Calculated properties

TiVC2 in Fd-3m / PBEsol / calculated bandgap energy 0.00 eV
silver niobium oxide in R-3 / PBE (remark: doubtful: it includes the strain energy of another functional's geometry) / formation energy per atom -1.90 eV atom⁻¹
beta-GaS in P63/mmc, +3% biaxial strain in the (0001) plane, other dimensions held / GW (G₀W₀@PBE) / calculated bandgap energy 2.08 eV; vs expt.: unstrained GaS (layered hexagonal, P63/mmc): band gap = 2.52 eV (photoconductivity spectroscopy)
ordered Zr0.25Ti0.75O2 in C222 / r2SCAN / conduction-band effective mass 0.71 mₑ